DFT results

Crystal  Space group  Case  Method  Remark  Result  experimental value
Bi<sub>2</sub>InSbTe<sub>6</sub>  -  neutral antimony antisite on the tellurium site (next to 1 Bi and 2 In) in a sheet, 20-atom supercell  PBE0@PBE  doubtful  calculated widest gap near the Fermi level 0.783 eV  -
ordered MoS<sub>1.75</sub>Se<sub>0.25</sub>  P3m1  -  MS2  -  calculated widest gap near the Fermi level 0.663 eV; calculated gap between filled and empty levels 0.663 eV  -
CsMgF<sub>3</sub>  Pm-3m  -  PBE  -  calculated widest gap near the Fermi level 7.003 eV; calculated gap between filled and empty levels 7.003 eV  -
ordered Ge<sub>0.375</sub>Si<sub>0.625</sub>  P3m1  -  PBEsol  -  calculated widest gap near the Fermi level 0.266 eV; calculated gap between filled and empty levels 0.266 eV  -
WO<sub>3</sub>  P-42<sub>1</sub>m  neutral oxygen interstitial, 32-atom supercell  HSE06@PBE  doubtful  calculated widest gap near the Fermi level 2.397 eV  undoped WO3 (phase not stated): band gap = 2.8 eV (orthorhombic)
Sr<sub>2</sub>NiTeO<sub>6</sub>  I4/m  -  r2SCAN  -  calculated widest gap near the Fermi level 1.654 eV; calculated gap between filled and empty levels 1.654 eV  Sr2NiTeO6 (C2/m): optical gap = 3.97 eV (at room temperature, by diffuse reflectance, on a powder)
beta-MgCl2  P-3m1  under +1% of biaxial strain in the (0001) plane  HSE06@PBE  -  calculated widest gap near the Fermi level 6.571 eV; calculated gap between filled and empty levels 6.571 eV  unstrained MgCl2 (R-3m): band gap = 9.2 eV
ordered Mg<sub>0.5</sub>Cd<sub>0.5</sub>SnO<sub>3</sub>  R3  indium replacing tin (site 2 of 2), with 25% indium  r2SCAN  doubtful  calculated widest gap near the Fermi level 2.238 eV  -